C8H16Au2N8Pt (P-1): calculated and measured properties

Volume: lab: 10.82 Å³/atom (90 K, diffraction) | calculated: r2SCAN+rVV10 10.35 Å³/atom